DFT results

## L10 NiCu, -1% uniaxial deformation along [110]
optB88-vdW results
cell volume per atom: 11 Å³ per atom

## ordered Ga0.5Al0.5N (space group No. 156), 33% unlike-species pairs, P3m1 ordering
PET-OMat-S (machine-learned potential) results
total energy minus that of the P3m1 configuration in which 17% of pairs are unlike: 0.444 meV/atom

## C54 TiSi2 (space group No. 70), at p = 7.5 GPa
DFT-PBE results
cell volume per atom: 13 Å³ per atom
observed: TiSi2 (Fddd) at ambient pressure: volume = 14.14 Å³/atom (diffraction)

## B2AsSb (space group P3m1), -2.4% biaxial strain in the (0001) plane
PW91 results
remark: without LO-TO splitting
ω_max(Γ): 666 1/cm

## CuBiSCl2 (space group No. 63)
LDA (VWN) results
remark: doubtful
hole conductivity effective mass (directional harmonic mean): 1.053 m_0

## CaInAs (space group No. 189), using the CaAgAs cell parameters
MS2 results
remark: doubtful
DOS at the Fermi level: 0.452 states/eV per atom

## CoRu (space group No. 10)
DFT-PBEsol results
density: 11.30 g/cc
average nearest-neighbor distance: 2.517 angstrom
lattice parameter along the a axis: 4.385 angstrom
b-axis lattice constant: 2.569 angstrom
unit-cell parameter c: 8.473 angstrom
lattice angle β of the conventional cell: 99.92 degrees

## elpasolite Cs2NaInCl6
DFT-PBE results
cell volume per atom: 31 Å³ per atom